crystal	space group	system	experiment	theory	remark	result
Ag3Cu3Sn2	Pm, monoclinic	ε_[010] = +1.5%, uniaxial	-	PET-OMAD-S (machine-learned potential)	-	energy relative to the unstrained cell 0.630 meV/atom; uniaxial stress, positive in tension 0.953 GPa
NbP	I41md, tetragonal	-	C44 = 109 GPa (tetragonal non-centrosymmetric, single crystal, 77 K, ultrasound pulse-echo)	r²SCAN	-	elastic constant C44 108.7 GPa; Poisson's ratio (Hill average) 0.252; longitudinal speed of sound in a polycrystal 7.300 km/s; transverse speed of sound in a polycrystal 4.203 km/s; elastic Debye temperature 552.1 K
fluorite-type CoSi2	Fm-3m	+2% biaxial strain in the (001) plane	unstrained CoSi2 (Fm-3m): density = 4.96 g/cm³ (X-ray)	GGA-PBEsol	-	density 5.011 g/cm³; mean distance to the nearest neighbour 2.315 Å; shortest distance from Si to its first shell of neighbours 2.315 Å; longest distance from Si to its first shell of neighbours 2.315 Å; strain normal to the (001) plane -2.205 %
ZrSiO4	Imm2, orthorhombic	-	-	GGA-PBE	doubtful	hole mass (harmonic mean over directions) 2.857 m_e